Formula, Space group, Case, experiment, Theory, Remark, Result
potassium astatide (KAt), Fm3̄m, "(110) surface plane, 12.7 Å film", -, TM, -, calculated energy gap 2.92 eV
NiFe2Se4, C2/m, "(001) surface, 15.6 Å film", -, PBEsol+DMFT, -, calculated energy gap 0.00 eV
(110)-oriented Ti₂Ru₃Ni₂Al₃ surface, C2/m, 8.0 Å film, -, MACE-MPA-0 (machine-learned potential), -, surface energy σ 2.21 J m-2
BaNi₃Zn₂, P6/mmm, -, -, WC, -, N(E) within ~0.4 eV of EF 0.508 states/eV per atom
Ru2Cl5Br, Amm2, "S substituting for Cl (site 1 of 3), 1 in 20", -, BEEF-vdW, doubtful: it includes the strain energy of another functional's geometry, substitutional energy 0.65 eV
ZrGaSe, P4/nmm, -, -, LDA, doubtful: it includes the strain energy of another functional's geometry, ΔHf -1.04 eV/atom
CdSnO₂, P2₁/m, -, -, vdW-DF2, -, calculated max. energy gap near EF 0.963 eV; calculated HOMO-LUMO gap 0.963 eV
PbCdSn₂Se₄, Pm, "neutral Vac_Sn center (site 1 of 2), 32-atom cell, from the pure elements", -, r2SCAN, doubtful: it includes the strain energy of another functional's geometry, formation enthalpy 0.33 eV
In4AlPSb4, R3m, "neutral Sb vacancy (site 3 of 4), 30-atom cell", -, HSE06, -, N(E) within ~0.4 eV of EF 0.099 states/eV per atom
AgZnGa, -, "(112̄0) surface slab, about 9 Å thick, with Au for the outermost Ag", -, r2SCAN, -, work function 4.57 eV
Co5Ga4Ge, P4/mmm, -, -, MACE-MPA-0 (machine-learned potential), -, arithmetic mean of the Voigt and Reuss shear moduli 66.12 GPa; aggregate Young's modulus Y (VRH) 176.6 GPa; elastic constant C11 233.1 GPa; elastic constant C12 154.1 GPa; elastic constant C13 150.1 GPa; elastic constant C33 233.6 GPa
In₅GaAs₆, P3m1, "N_As center (site 6 of 6), 1 in 18", -, SevenNet-0 (machine-learned potential), -, substitutional energy 1.62 eV
Pb4Cd3Te2SSe4, Cm, -, -, SevenNet-l3i5 (machine-learned potential), doubtful: the cell and its end members may not have kept one structure, mixing energy relative to Pb₄Cd₃S₃Se₄ and Pb₄Cd₃Te₃Se₄ in the Cm structure 1.634 meV atom⁻¹
MgYNiCu, F4̄3m, -, -, PBEsol, without LO-TO splitting, highest phonon wavenumber at q = 0 (without LO–TO splitting) 250 cm⁻¹
Mg₂Zn₃S₄O, C2, -, -, PBEsol, -, hole conductivity effective mass (directional harmonic mean) 0.518 mₑ; arithmetic mean of the Voigt and Reuss shear moduli 28.21 GPa; aggregate Young's modulus Y (VRH) 75.55 GPa; max. Γ phonon freq. (computed cell) 504.4 cm⁻¹; mixing energy relative to Mg₂Zn₃O₅ and Mg₂Zn₃S₅ in the C2 structure 14.02 meV atom⁻¹; Poisson's ratio (Hill) 0.339
Ba2SrHf2O7, I4/mmm, "La substituting for Ba, 1 in 4", -, DD-r²SCANH, doubtful, calculated max. energy gap near EF 4.633 eV; net magnetic moment of the simulation cell (spin only) 0.000 μB; maximum spin magnetic moment on a single atom 0.041 μB
tetragonal hafnium(IV) oxide, -, -, HfO2 (phase not stated): band gap = 6.0 eV (gate dielectric), DSH, -, calculated max. energy gap near EF 7.190 eV; calculated HOMO-LUMO gap 7.190 eV
strontium pyroniobate (Sr₂Nb₂O₇), C2/m, "(110) surface plane, 5.6 Å film", "Sr2Nb2O7 (Cmc21): optical gap = 3.87 eV (at an unstated temperature, by diffuse reflectance, on a powder)", rMS-RPBEl, -, calculated min. direct gap 4.521 eV
NiCu₃Al₆, P3m1, -, -, EAM (force field), -, lowest ω_opt(Γ) (< 0 if imaginary) 46.10 cm⁻¹
lithium aluminum molybdate (LiAlMo₂O₈), P1̄, "Ta_Mo center (site 1 of 2), 1 in 8", -, PBEsol, doubtful: the cell isn't fully relaxed, net magnetic moment of the simulation cell (spin only) 1 μB; maximum spin magnetic moment on a single atom 0.423 μB
YCuZn, P31m, -, -, HSE06, -, N(E) within ~0.4 eV of EF 0.577 states/eV per atom
Sn₂SiGeN₄, Cm, -, -, r²SCAN+D3(BJ), -, εs 25.5
V15Pt, Pm-3m, "neutral H interstitial, 32-atom cell", -, PBEsol, -, N(E) within ~0.4 eV of EF 1.234 states/eV per atom
TiBiSe2, P-6m2, -, -, HSE06, -, calculated energy gap 0.00 eV